Computed values

Formula & Space group & Functional & Bulk modulus K [GPa] & observed \\
\hline
Li2C2O4·8H2O & P-1 & r2SCAN+rVV10 & 28 & - \\
rhombohedral ordered FeGe0.25Si0.75 & R3 & r2SCAN & 177 & - \\
tetragonal Nb7Hf5TeS5 & P4mm & r2SCAN & 97 & - \\
Cu2MoO5 & C2/c & r2SCAN & 85 & - \\
rhombohedral Ni3Hg5O8 & R-3m & r2SCAN & 116 & - \\
CrN & P63/mmc & r2SCAN & 265 & CrN (Pnma): bulk modulus = 243 GPa (zero-pressure modulus from compression) \\
rhombohedral Ni2O3 & R-3 & r2SCAN+U & 214 & - \\
monoclinic Li2MnSiO6 & P21/m & r2SCAN & 137 & - \\
hexagonal Mn6SiB2 & P-6 & r2SCAN & 167 & - \\
ZrWN2 & Pnma & r2SCAN & 302 & - \\
tetragonal BeCuLiSiO4 & I-4 & r2SCAN+rVV10 & 141 & - \\
cubic Fe8La21C12Sb7 & Fm-3m & r2SCAN & 64 & - \\
Y2Rh2IrAuHg2 & Pmmm & r2SCAN+rVV10 & 143 & - \\
Re2FePd & P-6m2 & r2SCAN & 267 & - \\
trigonal Ag2LiF6 & P3 & r2SCAN & 46 & - \\
cubic FeZr6Hf25C32 & Pm-3m & PBEsol & 245 & - \\
tetragonal InZnMgCuSe4 & I-4 & r2SCAN+rVV10 & 61 & - \\
tetragonal Ga3NiMn5V3 & I-4m2 & r2SCAN & 108 & - \\
Cr3ReO8 & P-3m1 & r2SCAN & 185 & - \\
monoclinic SbB3O6 & C2 & r2SCAN+rVV10 & 63 & - \\
hexagonal Mn2Ti & P63/mmc & r2SCAN & 88 & - \\
trigonal MoLa2O6 & P-3c1 & r2SCAN & 137 & - \\
cubic RhMn3Si & P213 & r2SCAN & 133 & - \\
orthorhombic WCrN2 & Amm2 & r2SCAN & 276 & - \\